Calculated properties

| Crystal | Symmetry | Case | Functional | Remark | Result | expt. |
|---|---|---|---|---|---|---|
| BC8 Sn | - | - | DFT-LDA | - | lowest zone-center optical phonon frequency (negative if imaginary) 41.44 cm-1 | - |
| monoclinic ordered PtNiGe0.5Si1.5 | No. 6 | under biaxial strain of +2% in the (010) plane | GGA-PBE | - | volume per atom 14.4 Å3/atom | - |
| orthorhombic MgVO3 | No. 63 | - | vdW-DF | doubtful | effective mass of electrons 2.36 m_e | - |
| monoclinic La2LuAlO6 | No. 12 | - | DFT-LDA | - | effective mass of electrons 1.06 m_e | - |
| trigonal SnGe6C | No. 156 | under uniaxial strain of +1% in the [0001] direction | rev-vdW-DF2 | - | D(E) averaged from about 0.2 eV below to about 0.2 eV above EF 0.059 states/eV per atom | - |
| willemite-II Si3N4 | - | under biaxial strain of +2% in the (001) plane | vdW-DF-C09 | - | total energy per atom referenced to zero strain 8.220 meV per atom; mean in-plane normal stress in the tension-positive convention 6.858 GPa | - |
| tetragonal Mn2Au | No. 139 | - | SevenNet-0 (machine-learned potential) | not the ground state; doubtful: it relaxed to a cell whose proportions differ from the given one's by over 8% | formation enthalpy 0.13 eV/atom | - |
| rhombohedral MoAsF | No. 160 | +2.25% [1-100] uniaxial strain, lateral dimensions fixed | PBE+D3(BJ) | doubtful | hole conductivity effective mass (directional harmonic mean) 1.702 m_e | - |
| trigonal LuScGa2O6 | No. 164 | - | HSE06 hybrid DFT | - | calculated smallest direct gap 4.760 eV | - |
| monoclinic AuSbV2O7 | No. 5 | under biaxial strain of +3% in the (001) plane | GGA-PBEsol | - | volume per atom 15.4 Å3/atom | - |
| tetragonal Sr2CaTi2O7 | No. 107 | +1.5% [001] uniaxial strain, lateral dimensions fixed | MACE-MPA-0 (machine-learned potential) | - | total energy per atom referenced to zero strain 2.183 meV per atom; applied uniaxial stress (σ > 0 for tension) 3.517 GPa | - |
| cubic GaSb | No. 225 | - | GGA-PBE | - | density ρ 6.545 g/cm^3; ⟨dNN⟩ 2.896 Å; unit-cell edge length a 5.792 Å; average Ga-site bond length (6 nearest neighbors) 2.896 Å | GaSb (sphalerite, F-43m): density 5.619 g/cm³ |
| MgN2O6 | Pa-3 | - | GGA-PBE | - | calculated smallest direct gap 3.887 eV | - |
| L12 NiPd3 | - | in the Al3Ni lattice | DFT-LDA | - | calculated VBM–CBM gap 0.00 eV | - |
| orthorhombic SiC | No. 51 | - | GFN1-xTB (tight binding) | doubtful: it relaxed to a cell whose proportions differ from the given one's by over 8% | volume per atom 11.6 Å3/atom | SiC (R3m): volume 10.34 Å³/atom (diffraction) |
| monoclinic ordered GeS0.5Se0.5 | No. 11 | - | GGA-PBE | - | calculated VBM–CBM gap 0.93 eV | GeS0.5Se0.5 (alloy, Pnma): band gap 1.38 eV (polarised absorption and photoreflectance) |
| monoclinic Bi3Se4Br | No. 12 | under uniaxial strain of +0.8% in the [010] direction | GGA-PBEsol | - | total energy per atom referenced to zero strain 0.333 meV per atom; applied uniaxial stress (σ > 0 for tension) 0.491 GPa | - |
| rhombohedral ordered GaP0.6As0.4 | No. 160 | (0001) biaxial strain, ε∥ = -2.25%, ε⊥ = 0 | GGA-PBE | - | ⟨dNN⟩ 2.380 Å; minimum distance from Ga to its nearest neighbors 2.363 Å; first-shell Ga bond distance (max.) 2.461 Å | - |
| RhNi2Al3 | P-3m1 | - | WC | - | D(E) averaged from about 0.2 eV below to about 0.2 eV above EF 0.564 states/eV per atom | - |
| MnFePt2 | Pmmm | +1.6% uniaxial strain along [010] | MACE-MPA-0 (machine-learned potential) | - | total energy per atom referenced to zero strain 0.444 meV per atom; applied uniaxial stress (σ > 0 for tension) 0.686 GPa | - |
| trigonal Ge11C | No. 156 | under biaxial strain of +0.8% in the (0001) plane | GGA-PBEsol | - | D(E) averaged from about 0.4 eV below to about 0.4 eV above EF 0.096 states/eV per atom; total energy per atom referenced to zero strain 1.347 meV per atom; mean in-plane normal stress in the tension-positive convention 1.331 GPa | - |
| rhombohedral Hf2Nb3N5 | No. 166 | at a pressure of 5 GPa | r2SCAN meta-GGA | - | D(E) averaged from about 0.2 eV below to about 0.2 eV above EF 0.380 states/eV per atom | - |
| cubic PdSi | No. 221 | - | GGA-PBEsol | - | volume per atom 13.8 Å3/atom | PdSi (Pnma): volume 14.51 Å³/atom (diffraction) |
| GeS | - | 2D sheet, εyy = +2.4%, other strain components zero, y in-plane and ⊥ shortest lattice vector | GGA-PBE | - | E_vac − E_CBM 3.27 eV | - |